{"formula": "As2SSc3", "sg": "Immm", "case": "-1% biaxial strain parallel to (100)", "xc": "PET-MAD-S 1.6 (machine-learned potential)", "lowest optical phonon at the zone centre (negative if imaginary) [cm⁻¹]": 107.8}
{"formula": "NaNdSe2", "sg": "R-3m", "xc": "GAM", "largest spin moment on one atom [μB]": 3.385}
{"formula": "O8PbSi3", "sg": "P2/m", "xc": "DFT (r2SCAN)", "remark": "without LO-TO splitting", "highest zone-center phonon [cm⁻¹]": 925}
{"formula": "CdMgPbSnTe4", "sg": "P2/m", "xc": "DFT (LDA)", "formation energy [eV per atom]": -0.40}
{"formula": "KSe2Y", "sg": "R3m", "xc": "PET-OMat-S (machine-learned potential)", "formation energy [eV per atom]": -1.76}
{"formula": "HfTeCl2", "sg": "R3m", "xc": "DFT (r2SCAN)", "lowest optical phonon at the zone centre (negative if imaginary) [cm⁻¹]": 86.33}
{"formula": "GaN", "sg": "R3m", "case": "+1.6% biaxial strain parallel to (0001)", "xc": "GFN1-xTB (tight binding)", "energy relative to the unstrained cell [meV/atom]": 4.268, "mean in-plane stress, positive in tension [GPa]": 3.216}
{"formula": "RbNaAg2Te2", "sg": "P-3m1", "xc": "vdW-DF3-opt2", "volume [Å³ per atom]": 29.1}
{"formula": "ordered Ba0.25Sr0.75O", "sg": "Pm-3m", "xc": "DFT-PBEsol", "volume [Å³ per atom]": 17.9}
{"formula": "As3Ba5I3Ra", "sg": "Cm", "xc": "DFT (r2SCAN)", "formation energy [eV per atom]": -1.80}
{"formula": "Pd2Ti", "sg": "I4/mmm", "case": "under uniaxial strain of +2% in the [100] direction", "xc": "hybrid DFT (HSE06)", "remark": "without LO-TO splitting", "highest zone-center phonon [cm⁻¹]": 215}
{"formula": "Nb2ZnGa5", "sg": "Cmmm", "xc": "DFT (LDA)", "volume [Å³ per atom]": 15.0}
{"formula": "Al6As4GaP3", "sg": "R3m", "xc": "DFT (r2SCAN)", "lowest optical phonon at the zone centre (negative if imaginary) [cm⁻¹]": 45.57}
{"formula": "zinc-blende OSr", "experiment": "OSr (Fm-3m): volume 17.19 Å³/atom (298 K, diffraction)", "xc": "WC", "volume [Å³ per atom]": 21.2}
{"formula": "BiLiMg", "sg": "P6_3mc", "experiment": "BiLiMg (antifluorite type, F-43m): band gap 0.4 eV", "xc": "hybrid DFT (HSE06)", "calculated smallest direct gap [eV]": 0.681}
{"formula": "Ca2LaN2", "sg": "R-3m", "xc": "DFT (LDA)", "remark": "doubtful: it includes the strain energy of another functional's geometry", "formation energy [eV per atom]": -1.23}